DFT results

We ran rev-vdW-DF2 on HfPtPd2Ge2 (space group P2/m) and found that its electronic density of states near the Fermi level (within about 0.4 eV) is 0.559 states/eV per atom. We ran PBEsol on Hf3ZrN2 (space group Cc) and found that its electronic density of states near the Fermi level (within about 0.4 eV) is 0.441 states/eV per atom. We ran PBE on Ni2GeSi (space group P21/m) (+2% biaxial strain in the (001) plane, other dimensions held) and found that its electronic density of states near the Fermi level (within about 0.4 eV) is 0.293 states/eV per atom. When VFe6Co5 (space group Cmmm) (+2.25% shear strain between [100] and [010]) is calculated with revPBE (remark: doubtful), the electronic density of states near the Fermi level (within about 0.4 eV) is 0.767 states/eV per atom, the spin polarization near EF is -42.97 % and the max. atomic spin moment ms is 2.827 Bohr magnetons. When In2GaBi3 (space group C222) (-1.6% biaxial strain in the (100) plane) is calculated with PBEsol, the electronic density of states near the Fermi level (within about 0.4 eV) is 0.382 states/eV per atom and the avg. in-plane stress (+ = tension) is -1.043 GPa. We ran LAK on BaMoO3 (space group C2/m) (on the lattice of BaBiO3) (remark: doubtful) and found that its electronic density of states near the Fermi level (within about 0.4 eV) is 0.428 states/eV per atom, its spin polarization near EF is -28.75 % and its max. atomic spin moment ms is 2.272 Bohr magnetons. We ran rev-vdW-DF2 on Al4B4N7Sb (space group Pmm2) and found that its electronic density of states near the Fermi level (within about 0.4 eV) is 0.065 states/eV per atom. We ran revPBE on In4Ga2As3Sb3 (space group Amm2) and found that its electronic density of states near the Fermi level (within about 0.4 eV) is 0.306 states/eV per atom. When Hf3Nb4C3N4 (space group Cm) (-1% uniaxial strain along [010]) is calculated with r2SCAN, the electronic density of states near the Fermi level (within about 0.4 eV) is 0.312 states/eV per atom, the energy relative to the unstrained structure is 1.734 meV atom⁻¹ and the uniaxial tensile stress (negative in compression) is -4.634 GPa. When Ga5Al5C6As2 (space group P3m1) is calculated with PBEsol, the electronic density of states near the Fermi level (within about 0.4 eV) is 0.118 states/eV per atom. When Ta2MoCo9 (space group R3m) (+1.6% biaxial strain in the (0001) plane, other dimensions held) is calculated with revPBE, the electronic density of states near the Fermi level (within about 0.4 eV) is 0.996 states/eV per atom. We ran PBEsol on YInBN3 (space group C2/m) and found that its electronic density of states near the Fermi level (within about 0.4 eV) is 0.054 states/eV per atom. We ran PBE+D3(BJ) on Mo3ReS4Se4 (space group P-6m2) (+2% biaxial strain in the (0001) plane, other dimensions held) and found that its electronic density of states near the Fermi level (within about 0.4 eV) is 0.240 states/eV per atom, its spin polarization near EF is 6.66 %, its energy relative to the unstrained structure is 8.660 meV atom⁻¹ and its avg. in-plane stress (+ = tension) is 3.887 GPa. When Mn2PdZn (space group P4/mmm) is calculated with WC, the electronic density of states near the Fermi level (within about 0.4 eV) is 0.824 states/eV per atom and the max. atomic spin moment ms is 3.481 Bohr magnetons. When Sr4WFe3O12 (space group P4/mmm) is calculated with PBEsol, the electronic density of states near the Fermi level (within about 0.4 eV) is 0.274 states/eV per atom, the spin polarization near EF is -33.21 % and the max. atomic spin moment ms is 3.311 Bohr magnetons. We ran PBEsol on HfZrRe2Si2 (space group Amm2) (-1.5% uniaxial strain along [100]) and found that its electronic density of states near the Fermi level (within about 0.4 eV) is 0.254 states/eV per atom. We ran LDA on Zn2AsBr (space group P3m1) and found that its electronic density of states near the Fermi level (within about 0.4 eV) is 0.251 states/eV per atom. When GeScGa3Te7 (space group P3m1) is calculated with rVV10, the electronic density of states near the Fermi level (within about 0.4 eV) is 0.450 states/eV per atom. When Co4NiSi10 (space group C2/m) (-1.2% uniaxial strain along [010]) is calculated with r2SCAN, the electronic density of states near the Fermi level (within about 0.4 eV) is 0.260 states/eV per atom, the energy relative to the unstrained structure is 1.304 meV atom⁻¹ and the uniaxial tensile stress (negative in compression) is -2.747 GPa. When hessite (Ag2Te) is calculated with rSCAN, the electronic density of states near the Fermi level (within about 0.4 eV) is 0.041 states/eV per atom. When HfTaV4N6 (space group P3m1) is calculated with LDA, the electronic density of states near the Fermi level (within about 0.4 eV) is 0.668 states/eV per atom. We ran r2SCAN on FePd (space group R-3m) (spins alternating (10-11) planes) and found that its electronic density of states near the Fermi level (within about 0.4 eV) is 0.934 states/eV per atom and its max. atomic spin moment ms is 3.152 Bohr magnetons. Measurements on FePd (P4/mmm) find an ordered moment of 2.9 μB (for Fe, neutron diffraction). When Fe3Ga3N4Cl4 (space group Imm2) (+1.6% biaxial strain in the (001) plane) is calculated with PBEsol, the electronic density of states near the Fermi level (within about 0.4 eV) is 0.470 states/eV per atom, the spin polarization near EF is -19.63 %, the max. atomic spin moment ms is 3.378 Bohr magnetons, the energy relative to the unstrained structure is 3.198 meV atom⁻¹ and the avg. in-plane stress (+ = tension) is 2.242 GPa. When CoNi3Si8 (space group C2/m) (-0.5% uniaxial strain along [010]) is calculated with PBE, the electronic density of states near the Fermi level (within about 0.4 eV) is 0.196 states/eV per atom. We ran PBEsol on FeZn13 (space group C2/m) (+1.5% biaxial strain in the (001) plane) and found that its electronic density of states near the Fermi level (within about 0.4 eV) is 0.298 states/eV per atom and its avg. in-plane stress (+ = tension) is 2.272 GPa. When CuAl2-type CrSb2 (space group I4/mcm) (spins alternating (100) planes) is calculated with PBE, the electronic density of states near the Fermi level (within about 0.4 eV) is 0.816 states/eV per atom, the max. atomic spin moment ms is 1.850 Bohr magnetons and the E − E(FM start) is 88.89 meV per Cr atom. Experiment gives CrSb2 (marcasite, Pnnm) an ordered moment of 1.94 μB (for Cr, neutron diffraction). When AlB3P4 (space group C2/m) is calculated with LDA (remark: doubtful), the electronic density of states near the Fermi level (within about 0.4 eV) is 0.146 states/eV per atom. We ran PBE on CaFe2Te4 (space group Imma) and found that its electronic density of states near the Fermi level (within about 0.4 eV) is 1.001 states/eV per atom and its max. atomic spin moment ms is 1.947 Bohr magnetons. When IrCo (space group R-3m) is calculated with r2SCAN, the electronic density of states near the Fermi level (within about 0.4 eV) is 1.044 states/eV per atom and the max. atomic spin moment ms is 1.876 Bohr magnetons. We ran r²SCAN+D3(BJ)+SOC on Ta2VSi3C6 (space group P3m1) and found that its electronic density of states near the Fermi level (within about 0.4 eV) is 0.354 states/eV per atom. We ran PBEsol on HfMoTi2O8 (space group C222) (remark: doubtful: the average over energy may be far from the value at the Fermi level itself, and can even change the other way) and found that its electronic density of states near the Fermi level (within about 0.4 eV) is 0.383 states/eV per atom and its spin polarization near EF is 67.21 %. We ran PBEsol on CuGaSTe (space group Amm2) and found that its electronic density of states near the Fermi level (within about 0.4 eV) is 0.216 states/eV per atom and its energy relative to the ordered I212121 structure is 57.18 meV atom⁻¹.